Experimentally, Si (Fd-3m) has a volume of 20.02 Å³/atom (diffraction). At the DFT-r2SCAN level, diamond cubic Si [Fd-3m] shows a volume of 20 Å³/atom.

At the revTPSS level, Mg3Hf4TiN8 [P-4m2, tetragonal] shows a volume of 11 Å³/atom.

At the DFT-r2SCAN level, La3Ga2CrO9 [C2, monoclinic] shows a volume of 12 Å³/atom.

According to DFT-r2SCAN, FeCoPd [P4mm] has a volume of 13 Å³/atom.